Computed values

Crystal & Symmetry & Case & Functional & Remark & Ionization potential [eV] & lab value \\
\hline
Hf$_2$SnSO$_5$ & - & two-dimensional crystal & DFT (PBEsol) & doubtful & 5.76 & - \\
In$_6$TeSe$_3$S$_2$ & - & phosphorus substitutional on sulfur in a sheet, 1-in-6 replacement & DFT (PBEsol) & doubtful & 5.80 & - \\
Sb$_2$Se$_2$Te & R3m, no. 160 & two-dimensional crystal, 1 layer thick & r2SCAN+rVV10 & doubtful & 5.63 & - \\
In$_3$Se$_2$S & Cm, no. 8 & two-dimensional crystal, 1 layer thick & optB88-vdW & doubtful & 6.27 & - \\
zinc-blende InP & F-43m & (110) surface, 8.4 Å film & HSE06@PBE & - & 5.63 & ionisation energy = 5.69 eV ((110) face, photoelectric threshold) \\
SnPtSe4 & C2/m & sheet, 1 layer & PBE+D3(BJ) & - & 5.42 & - \\
GeSnO$_4$(001) & P2$_1$/c, no. 14 & d$_{slab}$ = 7.7 Å & PBE+D3 & - & 7.21 & - \\
HfZr$_2$TiS$_8$ & - & two-dimensional crystal & HSE06 hybrid DFT & - & 6.86 & - \\
Sr2ZrSnO6 & I4/m & (100) surface, 5.8 Å film & DFT (PBE) & - & 5.38 & - \\
cubic InN(110) & - & d$_{slab}$ = 7.1 Å & DFT (PBE) & - & 5.26 & - \\
In$_2$SeS & R3m, no. 160 & two-dimensional crystal, 2-layer & PBE+D3 & doubtful & 6.18 & - \\
HfGeTe4 & Cmc21 & (110) surface, 3.8 Å film & DFT (PBEsol) & - & 5.07 & - \\
PtAsF & P3m1 & sheet, 2 layers & r2SCAN+rVV10 & doubtful & 4.58 & - \\
LuGaO$_3$(001) & C2/m, no. 12 & d$_{slab}$ = 17.9 Å & HSE06 hybrid DFT & - & 7.36 & - \\
In$_2$BSb$_3$(100) & Imm2, no. 44 & d$_{slab}$ = 6.3 Å & DFT (PBEsol) & - & 4.47 & - \\
chalcopyrite AgGaSe$_2$(110) & I-42d, no. 122 & d$_{slab}$ = 6.4 Å & DFT (PBE) & - & 5.74 & - \\